Calculated properties

Calculations on ε-MoO3 with r²SCAN yield a calculated largest energy gap near the Fermi level of 2.089 eV and a calculated energy of the lowest unoccupied state relative to the highest occupied state of 2.089 eV. As measured, MoO3 (Pnma) has an optical gap of 3.05 eV. Calculations on the neutral Cl vacancy (V_Cl) in high-pressure rhombohedral KO3Cl (periodic cell with 45 atoms) with PBE0@PBE (remark: doubtful) yield a calculated largest energy gap near the Fermi level of 4.140 eV. Experiment gives undoped KO3Cl (P21/m) a band gap of 8.0 eV (reflection and photoemission yield spectra). Calculations on Bi replacing Se (Bi_Se) (site 1 of 3) in ordered W0.75Mo0.25S1.25Se0.75 [Cm, No. 8] (sublattice concentration 1/6) with HSEsol yield a calculated largest energy gap near the Fermi level of 1.010 eV and a calculated energy of the lowest unoccupied state relative to the highest occupied state of 0.000 eV. With r²SCAN+D3(BJ)-ATM, we obtain for Ta replacing Ti (Ta_Ti) in cubic SrTiO3 [Pm-3m, No. 221] (sublattice concentration 1/8) a calculated largest energy gap near the Fermi level of 2.451 eV and a calculated energy of the lowest unoccupied state relative to the highest occupied state of 0.000 eV. Experimentally, undoped SrTiO3 (Pm-3m) has a band gap of 3.2 eV (powder, photoelectrochemical photocurrent spectrum). Calculations on a neutral interstitial O atom (O_i) in ordered Hg0.5Zn0.5S [R3m, No. 160] (periodic cell with 28 atoms) with HSE yield a calculated largest energy gap near the Fermi level of 1.513 eV and a calculated energy of the lowest unoccupied state relative to the highest occupied state of 1.513 eV. Calculations on LaScAl2O6 [Imm2, No. 44] with LDA yield a calculated largest energy gap near the Fermi level of 3.610 eV and a calculated energy of the lowest unoccupied state relative to the highest occupied state of 3.610 eV. With GGA-PBE, we obtain for the neutral P vacancy (V_P) in ordered In0.5Ga0.5P0.5Sb0.5 [P2221, No. 17] (periodic cell with 32 atoms) a calculated largest energy gap near the Fermi level of 0.312 eV and a calculated energy of the lowest unoccupied state relative to the highest occupied state of 0.000 eV. Calculations on a neutral Cd-on-Zn antisite (Cd_Zn) in ordered Zn0.25Cd0.75Te [P-43m, No. 215] (periodic cell with 32 atoms) with PBE0@PBE yield a calculated largest energy gap near the Fermi level of 2.571 eV and a calculated energy of the lowest unoccupied state relative to the highest occupied state of 2.571 eV.